DFT results

HSE06@PBE gives a nanosheet of ordered Sn0.5Si0.25Ge0.25Se2 an ionisation energy of 6.2 eV. DFT-r2SCAN predicts that a (010)-oriented surface of cotunnite-type PbF2 (3.9 Å film) has an ionisation energy of 7.2 eV. DFT (LDA) predicts that a nanosheet of SnSb2Te4 in R-3m, #166 (1 layer) has an ionisation energy of 5.2 eV. rev-vdW-DF2 gives a nanosheet of B2CSe in R3m, #160 (2 layers) (remark: doubtful) an ionisation energy of 4.3 eV. RPBE predicts that a (100)-oriented surface of CSi2 in Imm2, #44 (8.0 Å film) has an ionisation energy of 5.0 eV. DFT-PBE predicts that a (110)-oriented surface of HfSnS4 in I41/a, #88 (8.8 Å film) has an ionisation energy of 6.0 eV. DFT-HSE06 gives neutral antisite S on the Pt sublattice (S_Pt) in a sheet of PtS2 (36-atom cell) an ionisation energy of 6.1 eV. HSE06@PBE predicts that a sheet of ZnPS3 in C2/m (2 layers) has an ionisation energy of 6.7 eV. RPBE+D3 predicts that a (110)-oriented surface of AlSb (13.1 Å film) has an ionisation energy of 4.6 eV. Experiment gives it an ionisation energy of 5.22 eV ((110) face). DFT-PBEsol gives the (10-10) surface of Pb3S2Se in P-3m1 (7.3 Å film) an ionisation energy of 5.1 eV. HSE06@PBE gives a nanosheet of orthorhombic GeSe (2 layers) an ionisation energy of 4.8 eV. Measurements on GeSe (orthorhombic (GeS-type, Pnma)) find an ionisation energy of 5.47 eV (photoemission). SCAN gives a (110)-oriented surface of ordered Ge0.5Si0.5O2 in C2221, #20 (15.0 Å film) an ionisation energy of 8.6 eV.